Calculated properties

compound	symmetry	system	theory	remark	result	lab value
GaAl2P3	Immm	-	rev-vdW-DF2	-	V/N 16.6 Å3/atom	-
MgTiSe₃	R3̄	-	PBEsol	-	V/N 21.6 Å3/atom	-
At₂Cl	C2	-	rVV10	-	G_Hill 4.85 GPa; VRH-averaged elastic modulus E 13.12 GPa; VRH Poisson's ratio 0.353	-
CaPd3ZnAl	P2/m	-	PET-OMat-S (machine-learned potential)	-	G_Hill 41.89 GPa; VRH-averaged elastic modulus E 110.0 GPa; VRH Poisson's ratio 0.312; speed of sound (longitudinal, polycrystalline) 4.702 km/s; aggregate shear-wave velocity VS 2.456 km/s; Debye temperature (elastic) 312.1 K	-
SnSbTe3	P21/m	-	r2SCAN+rVV10	-	N(E) within ~0.2 eV of EF 0.468 states/eV per atom	-
InBrCl₂	P1	-	HSE06+D3	-	theoretical Eg^dir 4.500 eV	-
LaNiPdAs2	I-4m2	-	PBEsol	without LO-TO splitting	highest Γ-point phonon frequency 237 1/cm	-
ZrMoSe3Te	P3m1	+1% biaxial strain in the (0001) plane	LDA	-	V/N 22.9 Å3/atom	-
SnSi₃	Cmcm	-1.5% biaxial strain in the (100) plane	r2SCAN	-	N(E) within ~0.2 eV of EF 0.136 states/eV per atom; half-trace of the in-plane stress tensor (compression negative) -1.963 GPa	-
Pt3Cu	P63/mmc	-	LDA	-	N(E) within ~0.2 eV of EF 0.904 states/eV per atom	-
SnGeSi₄	Imm2	-	PET-OMAD-S (machine-learned potential)	-	ΔEf 0.08 eV/atom	-
Rb₂ZrCl₂I₄	C2/m	+1.5% biaxial strain in the (001) plane, other dimensions held	PET-OMAD-S (machine-learned potential)	-	elastic strain energy 1.425 meV atom⁻¹; half-trace of the in-plane stress tensor (compression negative) 0.384 GPa	-
TaO	P4/nmm	-	LDA	-	V/N 11.0 Å3/atom	TaO (Fm-3m): volume = 10.81 Å³/atom (diffraction)
PbGe8Si3	P3m1	+2.25% shear strain between [1-100] and [11-20]	SOGGA	without LO-TO splitting	highest Γ-point phonon frequency 383 1/cm	-
YCo₃B₂	P6/mmm	on the lattice of ScCo3B2	HSE12s	doubtful	net magnetization 0.20 μB/atom	-
CrIr₃	Pm3̄m	-	r2SCAN	-	N(E) within ~0.2 eV of EF 0.661 states/eV per atom; mean carrier speed at the Fermi energy 5.983 10⁵ m/s; spin polarization near the Fermi level 41.32 %; maximum site-projected spin moment 2.409 μ_B	-
Rh₂CoAl₃	P4/mmm	-	PET-OMat-S (machine-learned potential)	-	V/N 12.9 Å3/atom	-
MoRuNi₂	I4/mmm	-	r2SCAN	-	phonon-limited in-plane resistivity ρab at 300 K 40.69 μΩ-cm; c-axis resistivity due to electron-phonon scattering at 300 K 39.47 μΩ-cm; λ 1.044; electron MFP at 300 K 2.015 nm	-
Ba₃BSbO₃	P6₃/mmc	-	PET-OMat-S (machine-learned potential)	-	K0 39 GPa	-
La₃H₃I₂ClBr₃	Cm	-	rVV10	-	K0 25 GPa	-
NaAgZnSiTe₄	I4̄	-	PBEsol	-	K0 37 GPa	-
GaBNSb	P3m1	+1.2% biaxial strain in the (0001) plane	PBEsol	-	phonon-limited in-plane resistivity ρab at 300 K 37.02 μΩ-cm; c-axis resistivity due to electron-phonon scattering at 300 K 92.88 μΩ-cm; λ 0.341; electron MFP at 300 K 9.036 nm	-
Ru₄Ni₂Al₃Ga₃	I4/mmm	-	PBEsol	-	ΔEf -0.52 eV/atom	-
La₂OTeS	Ima2	-	r2SCAN+D3(BJ)	-	ε∞ (isotropic average) 6.787; directionally averaged long-wavelength refractive index 2.605	-